First-principles data

- Ba4Au3Sn31 (No. 160): r2SCAN calculated Eg 0.0 eV
- BaCaTaN3 (No. 15): HSE06 calculated Eg 3.1 eV
- RbLuZnF6 (No. 62): PBE0 calculated Eg 8.1 eV
- beta-MoGe2 (I4/mmm): r2SCAN calculated Eg 0.0 eV; vs experimental value: MoGe2 (phase not stated): band gap 0 eV (metallic, no gap)
- ZnBe2N2 (No. 36): r2SCAN calculated Eg 2.4 eV
- Pt3In2Sb (No. 19): r2SCAN+rVV10 calculated Eg 0.0 eV
- CdZn2TeI2Br2 (No. 119): r2SCANh calculated Eg 2.6 eV
- ReB2-type ruthenium diboride: HSE06+D3 calculated Eg 0.0 eV; vs experimental value: RuB2 (orthorhombic layered, puckered boron honeycomb, Pmmn): band gap 0 eV (metallic, no gap)